DFT results

Crystal  Symmetry  Theory  Result  lab value
RbHgGeF<sub>6</sub>  C2/m  HSE06  calculated direct gap E<sub>g</sub>^dir 4.11 eV; calculated E<sub>g</sub>^SOC 4.11 eV; calculated density 4.94 g cm⁻³; ΔE vs. competing phases 8 meV/atom  -
CsIn(CO3)2  R-3c  r2SCAN  calculated direct gap E<sub>g</sub>^dir 4.60 eV  -
NaSrLaBr<sub>6</sub>  P-31c  r2SCAN  calculated direct gap E<sub>g</sub>^dir 4.30 eV  -
HCN  Imm2  HSE06  calculated direct gap E<sub>g</sub>^dir 8.52 eV  -
LiRhSeS  P3m1  r2SCANh  calculated direct gap E<sub>g</sub>^dir 1.82 eV; calculated density 5.45 g cm⁻³  -
KAlF<sub>4</sub>  Cmcm  HSE06  calculated direct gap E<sub>g</sub>^dir 9.67 eV  -
LuCuSnS<sub>3</sub>  Cmcm  r2SCAN  calculated direct gap E<sub>g</sub>^dir 1.92 eV  -
AcBr<sub>2</sub>F  P6<sub>3</sub>/mmc  HSE06  calculated direct gap E<sub>g</sub>^dir 5.27 eV  -
TaO<sub>2</sub>F  P4/mmm  HSE06  calculated direct gap E<sub>g</sub>^dir 4.08 eV  TaO2F (Pm-3m): optical gap 4.1 eV (powder, diffuse reflectance)
GaNaTe₂  Fdd2  r2SCAN+rVV10  calculated direct gap E<sub>g</sub>^dir 2.03 eV  -
Cs<sub>3</sub>LaF<sub>6</sub>  R-3  HSE06  calculated direct gap E<sub>g</sub>^dir 7.76 eV  -
TeO<sub>2</sub>  P2<sub>1</sub>/c  HSE06  calculated direct gap E<sub>g</sub>^dir 3.27 eV  TeO2 (alpha-TeO2 (paratellurite), P41212): smallest direct gap 3.79 eV (powder, diffuse reflectance spectroscopy)
BiSBr  Pnma  HSE06  calculated direct gap E<sub>g</sub>^dir 2.77 eV  BiSBr (Pnma): smallest direct gap 2.03 eV (film, photothermal deflection spectroscopy)
Cs<sub>3</sub>Sn<sub>2</sub>Cl<sub>7</sub>  I4/mmm  HSE06  calculated direct gap E<sub>g</sub>^dir 1.73 eV  -
Cs<sub>2</sub>GeO<sub>3</sub>  Cmcm  HSE06  calculated direct gap E<sub>g</sub>^dir 4.82 eV  -
Li<sub>4</sub>BeN<sub>2</sub>  Immm  HSE06  calculated direct gap E<sub>g</sub>^dir 2.50 eV  -